Computed values

[HSE] MgInZr₈Au₂ (I4/mmm): volume = 22.0 Å³ per atom
[HSE] scheelite-type LuVO4 (I41/a), at 20 GPa: volume = 10.3 Å³ per atom [lab value: LuVO4 (I41/amd) at ambient pressure: volume = 12.80 Å³/atom (298 K, diffraction)]